{"compound": "Mg₂Zr₅O₁₂", "space_group": "P1̄", "method": "r2SCAN meta-GGA", "mean atomic volume [Å³ per atom]": 11.7}
{"compound": "Ca3B2N4", "space_group": "Pm-3m", "system": "no spin", "method": "r2SCAN meta-GGA", "mean atomic volume [Å³ per atom]": 14.1}
{"compound": "Ga₂SiN₃", "space_group": "P31m", "method": "r2SCAN meta-GGA", "mean atomic volume [Å³ per atom]": 11.1}
{"compound": "NbMn4P2", "space_group": "P42/mnm", "method": "r2SCAN meta-GGA", "mean atomic volume [Å³ per atom]": 12.4}
{"compound": "La₅Th₈PuAm", "space_group": "P3m1", "method": "r2SCAN meta-GGA", "mean atomic volume [Å³ per atom]": 33.4}
{"compound": "divanadium trisulfide", "space_group": "C2/c", "method": "r2SCAN meta-GGA", "mean atomic volume [Å³ per atom]": 17.2}
{"compound": "Al₃BC₃", "space_group": "P6₃/mmc", "method": "r2SCAN meta-GGA", "mean atomic volume [Å³ per atom]": 11.3}
{"compound": "GeMoO₅", "space_group": "Pbcn", "method": "r2SCAN+rVV10", "mean atomic volume [Å³ per atom]": 10.9}
{"compound": "Hf₂₅Te₅₂", "space_group": "R3̄", "method": "rev-vdW-DF2", "mean atomic volume [Å³ per atom]": 30.7}
{"compound": "PtAu₂ZrO₅", "space_group": "P1̄", "method": "r2SCAN meta-GGA", "mean atomic volume [Å³ per atom]": 12.7}
{"compound": "magnesium thioaluminate", "space_group": "I4̄", "method": "r2SCANh", "mean atomic volume [Å³ per atom]": 22.1, "experiment": "MgAl2S4 (Pnma): volume 19.10 Å³/atom (diffraction)"}
{"compound": "Mn3Zn", "space_group": "Cmcm", "method": "r2SCAN meta-GGA", "mean atomic volume [Å³ per atom]": 14.5}
{"compound": "BaMoAgP₃", "space_group": "P1̄", "method": "r2SCAN meta-GGA", "mean atomic volume [Å³ per atom]": 20.8}
{"compound": "Rb₇Mn₂I₁₁", "space_group": "P1", "method": "r2SCAN+U+rVV10", "mean atomic volume [Å³ per atom]": 44.4}
{"compound": "ordered GeSe₀.₈S₀.₂", "space_group": "Pnma", "method": "r2SCAN+rVV10", "mean atomic volume [Å³ per atom]": 23.2}
{"compound": "Li₂IrTeSe₅", "space_group": "P2₁/c", "method": "r2SCAN+rVV10", "mean atomic volume [Å³ per atom]": 21.0}
{"compound": "Pd₅As₃", "space_group": "C2/c", "method": "r2SCAN+rVV10", "mean atomic volume [Å³ per atom]": 16.2}
{"compound": "ordered Sc₀.₂Ga₀.₈N", "space_group": "Cmc2₁", "method": "r2SCAN meta-GGA", "mean atomic volume [Å³ per atom]": 11.9}
{"compound": "Sr2Co2ScN3", "space_group": "P2/m", "method": "r2SCAN meta-GGA", "mean atomic volume [Å³ per atom]": 16.2}
{"compound": "YCu₃GaTc₃O₁₂", "space_group": "R3̄", "method": "r2SCAN+U", "mean atomic volume [Å³ per atom]": 10.4}
{"compound": "NiCoSnS₄", "space_group": "P4/nmm", "method": "r2SCAN+rVV10", "mean atomic volume [Å³ per atom]": 19.2}
{"compound": "vanadium(II) sulfide", "space_group": "Pnma", "system": "ISPIN = 1", "method": "r2SCAN meta-GGA", "mean atomic volume [Å³ per atom]": 13.5, "experiment": "VS (Pnma): volume 14.11 Å³/atom (diffraction)"}
{"compound": "NaSr₇Ti₄V₄N₁₆", "space_group": "Cm", "method": "r2SCAN meta-GGA", "mean atomic volume [Å³ per atom]": 14.0}
{"compound": "Mn₃Ir₄Ge", "space_group": "R3̄m", "method": "r2SCAN meta-GGA", "mean atomic volume [Å³ per atom]": 14.1}
{"compound": "Al₄Si₂C₅", "space_group": "R3̄m", "method": "r2SCAN+rVV10", "mean atomic volume [Å³ per atom]": 10.8}
{"compound": "MgAlNbWN₄", "space_group": "Pmma", "method": "r2SCAN meta-GGA", "mean atomic volume [Å³ per atom]": 9.6}
{"compound": "Y₂MgSiO₆", "space_group": "Cmc2₁", "method": "r2SCAN+U", "mean atomic volume [Å³ per atom]": 12.8}
{"compound": "InRhTiO₅", "space_group": "P1", "method": "r2SCAN meta-GGA", "mean atomic volume [Å³ per atom]": 11.0}
{"compound": "CrMoO₄", "space_group": "Cmmm", "method": "r2SCAN+U", "mean atomic volume [Å³ per atom]": 10.6}
{"compound": "Co₃P₄", "space_group": "P2₁/m", "system": "ISPIN = 1", "method": "r2SCAN+rVV10", "mean atomic volume [Å³ per atom]": 12.6}
{"compound": "ordered VCrGa₀.₅Al₀.₅", "space_group": "P3m1", "method": "r2SCAN meta-GGA", "mean atomic volume [Å³ per atom]": 14.2}
{"compound": "Fe5Te2I8", "space_group": "Cm", "method": "r2SCAN+U+rVV10", "mean atomic volume [Å³ per atom]": 33.2}